Computed values

PbMn2N3 [Cmcm, #63] was studied in TM, where its computed band gap equals 0.00 eV.

Mg3Pt2Cd2 [R-3m, #166] (on the lattice of Mg3Pt2In2) was studied in r2SCAN, where its average DOS within approximately ±0.2 eV of the Fermi level equals 0.345 states/eV per atom, its shear modulus (VRH average) equals 19.20 GPa, its Young's modulus E in the Hill approximation equals 53.68 GPa, its elastic tensor component C11 equals 136.4 GPa, its elastic tensor component C12 equals 106.1 GPa and its elastic tensor component C13 equals 52.60 GPa.

Within HSE06+D3(BJ), Sn3Se3S2Te [Cm, #8] is found to have a computed band gap of 1.09 eV.

MgLi5Mn3Ni3 [Imm2, #44] was studied in r2SCAN (remark: doubtful: it includes the strain energy of another functional's geometry), where its ΔEf equals 0.16 eV per atom.

Within vdW-DF-cx, HfZrO2Se2 [Pmm2, #25] (at 10 GPa) is found to have a cell volume per atom of 18.1 Å3/atom.

Ni2Cu3Au3 [P2/m] was studied in r2SCAN, where its average DOS within approximately ±0.2 eV of the Fermi level equals 0.566 states/eV per atom, its spin polarisation in the vicinity of the Fermi level equals -44.02 % and its maximum site-projected spin moment equals 0.549 μB.

Ba2BiSb3S8 [Cm, #8] was studied in MACE-MPA-0+D3(BJ) (machine-learned potential) (remark: without LO-TO splitting), where its ω_max(Γ) equals 352 cm^-1.

Within AM05, TaNbCo4 [P-3m1, #164] (remark: doubtful: it includes the strain energy of another functional's geometry) is found to have a ΔEf of -0.18 eV per atom.

InHgO [Cmme, #67] was studied in PBEsol, where its crystallographic density Dx equals 9.279 g cm⁻³, its mean NN distance equals 2.297 Å, its cell length a equals 6.854 Å, its length of lattice vector b equals 10.29 Å, its lattice constant c equals 3.365 Å and its average distance from the Hg site to its 2 nearest neighbors equals 2.145 Å.

KRb5Ag2Br4 [C2/m, #12] (-2.25% uniaxial strain along [100], other dimensions held) was studied in RS-DDH, where its computed Eg (direct) equals 3.292 eV.

EuCoRh4P2 [Immm] was studied in HSE06, where its computed band gap equals 0.00 eV.

W2TiMoS8 [P3m1, #156] (-0.8% biaxial strain in the (0001) plane) was studied in BEEF-vdW, where its cell volume per atom equals 19.5 Å3/atom.

Zr3STe5 [P3m1, #156] was studied in r2SCAN+D3(BJ), where its ΔEf equals -1.18 eV per atom.

Sn2VS3Te3 [P3m1, #156] was studied in PBEsol+SOC, where its computed band gap equals 0.00 eV.

Within HSE06+D3, CO2 (carbon dioxide) [Pnma, #62] (at 1 GPa) is found to have a maximum first-shell C–neighbour separation r_max of 1.162 Å and a relative volume change of -9.753 %.

MgSn2HgSe4 [Cmmm] was studied in r2SCAN, where its crystallographic density Dx equals 6.543 g cm⁻³ and its mean NN distance equals 2.854 Å.

Within PBEsol, CoPdNi3 [Imm2, #44] is found to have a cell length a of 2.541 Å, a length of lattice vector b of 3.509 Å, a lattice constant c of 12.69 Å, a crystallographic density Dx of 10.02 g cm⁻³, a mean NN distance of 2.426 Å and a shortest center-to-vertex distance in the Co coordination polyhedron of 2.386 Å.

C5H4O3 [P21/c, #14] (at 8 GPa) was studied in rVV10, where its harmonic average of the effective mass of holes over crystal directions equals 3.008 m₀.

C3H12GaN [R3m] was studied in PET-MAD-S 1.6+D3(BJ) (machine-learned potential), where its cell volume per atom equals 9.6 Å3/atom. Experimentally, it has a volume of 9.78 Å³/atom (150 K, diffraction).

Within HSE06, Nb4Cu3 [P6/mmm] (remark: without LO-TO splitting) is found to have an ω_max(Γ) of 282 cm^-1.

Li2HgSiSe4 [Aem2, #39] was studied in HSE06, where its computed band gap equals 2.68 eV.

Within PBEsol, AgBi [P63/mmc] (remark: doubtful) is found to have an average DOS within approximately ±0.2 eV of the Fermi level of 0.392 states/eV per atom.

ZrNb2CrC4 [R3m] was studied in MACE-MPA-0 (machine-learned potential), where its ΔEf equals -0.44 eV per atom.

Within PET-OMat-S (machine-learned potential), Au5Ag4Sb [P3m1, #156] is found to have a cell volume per atom of 21.1 Å3/atom.

CoCu11 [C2/m, #12] (+1.5% biaxial strain in the (010) plane) was studied in r2SCAN, where its computed band gap equals 0.00 eV.

Within rVV10, C2Cl4N3P [Cmcm, #63] (remark: doubtful) is found to have an average electron effective mass of 3.62 m₀.

C4F6 [R-3m, #166] (at 3 GPa) was studied in r2SCANh, where its computed band gap equals 7.19 eV.

C4O2S4 [P21/c, #14] (at 1 GPa) was studied in HISS, where its computed Eg (direct) equals 3.889 eV and its harmonic average of the effective mass of holes over crystal directions equals 3.266 m₀.

C10H16N2O2 [P-1, #2] (at 1 GPa) was studied in r2SCAN+rVV10, where its computed Eg (direct) equals 3.347 eV.

Within HSE06, ScAlTa2O8 [P2, #3] is found to have a computed Eg (direct) of 5.450 eV and a median photon energy hν for optical transitions of 10.02 eV.

YFeC2 [Amm2] was studied in LDA+U, where its magnetic moment equals 0.09 μ_B/atom.

KNa4Br5 [Immm, #71] was studied in HISS+SOC, where its computed Eg (direct) equals 5.629 eV.